Simulation summary

| Formula | Symmetry | System | Theory | Remark | Result | lab value |
|---|---|---|---|---|---|---|
| Li2CdSiSe2STe | Cm | (001) plane strained biaxially by +0.8% | DD-r²SCANH | - | theoretical E_gap 3.00 eV | - |
| CsIrTe2 | P-3m1 | - | hybrid DFT (HSE06) | without LO-TO splitting | ω_max(Γ) 184 cm-1 | - |
| CrB-type calcium monosilicide | Cmcm | -2% [100] uniaxial strain | DFT (PBEsol) | without LO-TO splitting | ω_max(Γ) 381 cm-1 | CaSi (Cmcm): highest zone-centre phonon = 355.9 cm⁻¹ (film, micro-Raman at room temperature) |
| Hg3Zn5S5Se3 | P3m1 | - | PET-MAD-S 1.6 (machine-learned potential) | without LO-TO splitting | ω_max(Γ) 321 cm-1 | - |
| GaIn3As4 | P2/m | at 3 GPa | HSEsol | - | near-Fermi-level density of states (DOS, window half-width ≈ 0.2 eV) 0.267 states/eV per atom | - |
| Pt3Ni2Au | P4/mmm | P = 10 GPa | DFT (PBEsol) | - | lowest zone-center optical phonon frequency (negative if imaginary) 66.83 cm-1 | - |
| Be3ZnSeTe3 | Pm | - | PET-OMAD-S (machine-learned potential) | - | lowest zone-center optical phonon frequency (negative if imaginary) 53.28 cm-1 | - |
| K2MnF2Cl4 | I4/mmm | - | r²SCAN+SOC | - | largest local spin magnetic moment μ_spin 2.940 Bohr magnetons; maximum magnitude of the site-projected orbital moment 0.000 Bohr magnetons | - |
| Ga6N5As | P31m | - | HISS | - | theoretical minimum direct band gap 2.776 eV | - |
| WPdPt | Cmcm | on the lattice of WPdNi | DFT (r2SCAN) | - | mean nearest-neighbour (NN) spacing 2.629 angstrom; Pt-site bond length averaged over the 12 nearest neighbours 2.679 angstrom | - |
| TiZn2Si | P4/mmm | -2% biaxial strain in the (001) plane | DFT (LDA) | - | lowest zone-center optical phonon frequency (negative if imaginary) 160.8 cm-1 | - |
| Rb2CsKAg4Se4 | C2/m | - | DFT (PBEsol) | - | lowest zone-center optical phonon frequency (negative if imaginary) 37.38 cm-1 | - |
| Hf4AsPTe4 | C2/m | - | PET-OMAD-S (machine-learned potential) | doubtful: it includes the strain energy of another functional's geometry | E_form -1.01 eV/atom | - |
| MgGeN2 | P3m1 | - | PBEsol on HSE06 bands+SOC | - | electron mobility averaged over all directions at 300 K 618.8 cm²/(V s); μn (⊥ c, T = 300 K) 667.8 cm²/(V s); c-axis electron mobility at 300 K 520.8 cm²/(V s); μn (∥ stress, 300 K) 520.8 cm²/(V s); mean transverse electron mobility (⊥ to the loading axis, 300 K) 667.8 cm²/(V s) | - |
| SrMg2Sn2 | I4/mmm | - | optB86b-vdW | - | atomic volume 28.8 Å³/atom | - |
| Sc6Ru2Li3Ag | I4mm | - | PET-OMat-S (machine-learned potential) | - | B0 45 GPa | - |
| zinc metastannate | Pnma | - | hybrid DFT (HSE06) | - | theoretical E_gap 3.10 eV | ZnSnO3 (phase not stated): band gap = 3.5 eV (1e+20 carriers per cm³) |
| barium hexafluoronickelate(IV) | R-3m | ε = +2% along [1-100], all other strain components zero | hybrid DFT (HSE06) | - | theoretical E_gap 3.90 eV | - |
| NbPd4 | I4/m | - | DFT (r2SCAN) | - | density 11.29 g cm⁻³; mean nearest-neighbour (NN) spacing 2.754 angstrom; a-axis lattice constant 6.295 angstrom; lattice parameter c 3.848 angstrom; Pd-site bond length averaged over the 12 nearest neighbours 2.786 angstrom | - |
| MgHgS2 | Pmc21 | - | DFT (PBEsol) | - | speed of sound (shear waves, polycrystal) 1.803 km/s; elastic Debye temperature θD 210.2 K | - |
| CoTeI | Pmmn | P = 1 GPa | r²SCAN+rVV10 | - | a-axis lattice constant 3.761 angstrom; lattice parameter b 5.044 angstrom; lattice parameter c 8.000 angstrom; density 6.860 g cm⁻³; mean nearest-neighbour (NN) spacing 2.541 angstrom; shortest bond length from Co to its first coordination sphere 2.524 angstrom | - |
| AgTeO | P1 | - | DFT (LDA) | doubtful | average ε∞ 11.43; isotropically averaged refractive index n(λ → ∞) 3.381 | - |
| V6Pd2CuAu | Amm2 | -1% uniaxial strain along [001] | DFT (PBEsol) | - | lowest zone-center optical phonon frequency (negative if imaginary) 72.30 cm-1 | - |
| Y3PtGa3Si2 | P-62m | - | DFT (PBEsol) | - | near-Fermi-level density of states (DOS, window half-width ≈ 0.2 eV) 0.427 states/eV per atom; Hill shear modulus 50.14 GPa; Young's modulus (Voigt–Reuss–Hill average) 128.5 GPa; c11 135.9 GPa; c12 81.36 GPa; c13 66.09 GPa | - |
| Hf2ZrSe2Te4 | P3m1 | -0.8% uniaxial strain along [11-20] | r²SCAN+D3(BJ) | - | mean strain normal to the load axis 0.154 % | - |
| Cs3F2I | P-3m1 | - | WC | - | theoretical E_gap 3.31 eV | - |
| Cd7S3SeTe3 | R3m | - | DFT (r2SCAN) | without LO-TO splitting | ω_max(Γ) 285 cm-1 | - |
| PbAt2 | P63mc | ε = +2.4% along [11-20], all other strain components zero | DFT (LDA) | - | lowest zone-center optical phonon frequency (negative if imaginary) 12.85 cm-1 | - |
| Au2SnSb | R-3m | (11-20) plane strained biaxially by +0.75% | hybrid DFT (HSE06) | - | near-Fermi-level density of states (DOS, window half-width ≈ 0.2 eV) 0.388 states/eV per atom; avg. Fermi velocity vF 11.12 10⁵ m/s | - |
| KTlBr2 | P4/mmm | - | DFT (PBEsol) | - | B0 18 GPa | - |
| Mg2BrI3 | Pm | -3% [010] uniaxial strain | MACE-MPA-0+D3(BJ) (machine-learned potential) | - | atomic volume 32.1 Å³/atom | - |
| stannite-type silver zinc tin sulfide | - | - | vdW-DF3-opt2 | - | atomic volume 22.8 Å³/atom | - |